Calculated properties

(110) fluorite PaO2 surface, 9.5 Å slab / hybrid DFT (HSE06) / calculated bandgap energy: 0.00 eV
hexagonal ordered ZrSb0.5P0.5 (P6_3/mmc, #194) / SevenNet-l3i5 (machine-learned potential) / atomic volume: 21.4 Å³/atom
(111) cubic RhPt3 surface (Pm-3m, #221), 6.7 Å slab / DFT (LDA) (remark: doubtful: it includes the strain energy of another functional's geometry) / specific surface energy: 2.28 J/m²
trigonal TeP2O6F2 (P-3, #147), nanosheet, 2L / HSE06+D3 / energy of cleavage: 0.16 J/m²
tetragonal GaB4As4Sb (I-4, #82) / PET-OMAD-S (machine-learned potential) / heat of formation: 0.06 eV atom⁻¹
RbH4VO2F4 (C2/c), neutral F vacancy (site 2 of 2), 24-atom cell / DFT (r2SCAN) / largest host-atom relaxation distance: 0.972 angstrom
orthorhombic ordered Rb0.5Na2.5As (Immm, #71) / DFT (PBEsol) / lowest ω_opt(Γ) (< 0 if imaginary): 38.23 1/cm
PbCl2F (I4/mmm) / DFT (r2SCAN) / electron effective mass m*: 0.28 m0
rhombohedral Ti2VMo2 (R-3m, #166) / DFT (PBEsol) / lowest ω_opt(Γ) (< 0 if imaginary): 180.2 1/cm
(010) monoclinic CaH2PbO2Br2 surface (Cm, #8), 5.8 Å slab / hybrid DFT (HSE06) / calculated bandgap energy: 4.13 eV
monoclinic BeZnTe2 (Cm, #8), Cu atom occupying a Zn lattice site (site 2 of 2), substitution level 1/8 / DFT (PBEsol) (remark: doubtful: it relaxed to a cell whose proportions differ from the given one's by over 8%) / substitution energy: 1.06 eV
hexagonal ordered Na0.5Li0.5O (P6_3/mmc, #194) / DFT (r2SCAN) / atomic volume: 10.0 Å³/atom
cubic MgS (F-43m, #216) / rVV10 / Hill shear modulus: 20.04 GPa / E_Hill: 53.84 GPa / elastic constant C11: 71.64 GPa / elastic constant C12: 50.26 GPa / elastic constant C44: 30.48 GPa / Poisson's ratio from the Hill-averaged bulk and shear moduli: 0.344
monoclinic SbAsAg2Se4 (P2/m, #10) / hybrid DFT (HSE06) / electronic density of states near the Fermi level (within about 0.4 eV): 0.093 states/eV per atom
(10-10) hexagonal Pd3Cu surface (P6_3/mmc, #194), 9.3 Å slab / hybrid DFT (HSE06) / calculated bandgap energy: 0.00 eV
dolerophanite (Cu2SO5), F atom occupying an O lattice site (site 3 of 4), substitution level 1/20 / DFT (r2SCAN) / a: 9.403 angstrom / unit-cell parameter b: 6.305 angstrom / cell parameter along the c axis: 7.762 angstrom / average distance from the dopant site to its nearest neighbor: 1.590 angstrom / relative change in mean atomic volume: 2.560 %
rhombohedral Y2Rh3Si (R-3m, #166), neutral B in an interstitial position, 24-atom simulation cell, with respect to the elemental phases / SCAN+rVV10 (remark: doubtful: it includes the strain energy of another functional's geometry) / E_form: 1.25 eV
Nb3VN4 (P3m1), (11-20) surface, 7.8 Å film / DFT (r2SCAN) / mean nearest-neighbour distance: 1.952 angstrom / film thickness t from the outermost nuclear positions: 7.020 angstrom / minimum interatomic distance: 1.825 angstrom
(10-10) trigonal Sr3P2 surface (P-3m1, #164), 8.8 Å slab / HISS+SOC / electron affinity: 3.30 eV
NpSb (Fm-3m), (001) surface, 18.4 Å film / DFT (PBEsol) / electron work function: 4.15 eV
tetragonal CaMg4Pd2 (P4_2/mnm, #136), Sn atom occupying a Mg lattice site, substitution level 1/16 / DFT (LDA) / electronic density of states near the Fermi level (within about 0.4 eV): 0.413 states/eV per atom
La4Ag2O (I4/mmm) / hybrid DFT (HSE06) (remark: doubtful: it includes the strain energy of another functional's geometry) / heat of formation: -0.93 eV atom⁻¹
Ga2SnTe (I-42d), Cd substituting for Ga, 25% Cd / r²SCAN+D3(BJ) / calculated highest occupied to lowest unoccupied eigenvalue gap: 0.000 eV
(100) tetragonal LaZn3Al surface (I4mm, #107), 4.3 Å slab / DFT (r2SCAN) / specific surface energy: 1.24 J/m²
kesterite Cu2ZnGeS4 (I-4), Te substituting for Cu (site 2 of 2), 1 in 8 / DFT (r2SCAN) / a: 5.376 angstrom / cell parameter along the c axis: 10.72 angstrom / relative change in mean atomic volume: 4.492 %
KBaTa2O6 (I4/mmm), C substituting for O, 1 in 18 / hybrid DFT (HSE06) / electronic density of states near the Fermi level (within about 0.4 eV): 0.100 states/eV per atom
tetragonal Cu2HgSnS4 (I-42m, #121), Pt atom occupying a Cu lattice site, substitution level 1/10 / hybrid DFT (HSE06) / calculated largest gap near EF: 0.451 eV / calculated highest occupied to lowest unoccupied eigenvalue gap: 0.000 eV [measured: undoped Cu2HgSnS4 (I-42m): band gap = 0.9 eV (powder, diffuse reflectance)]
A15 Nb3Ga (Pm-3n) / DFT (PBEsol) / heat of formation: -0.21 eV atom⁻¹
tetragonal Y2InSn2 (P4/mbm, #127), neutral Sn vacancy, 30-atom supercell / optB86b-vdW / electronic density of states near the Fermi level (within about 0.4 eV): 0.523 states/eV per atom
ScZr3In3, thin (0001)-oriented layer, roughly 12 angstroms thick, using the ordered phase's crystallographic axes, outermost indium atoms replaced by aluminum / DFT (PBEsol) / electronic density of states near the Fermi level (within about 0.2 eV): 0.937 states/eV per atom
FeIrMnGa (F-43m) / hybrid DFT (HSE06) / magnetic moment: 2.02 Bohr magnetons per atom
monoclinic In5AlP4As2 (Pm, #6), neutral antisite P on the As sublattice (next to 2 Al and 2 In), 24-atom simulation cell, with respect to the elemental phases / WC (remark: doubtful: it includes the strain energy of another functional's geometry) / E_form: -0.05 eV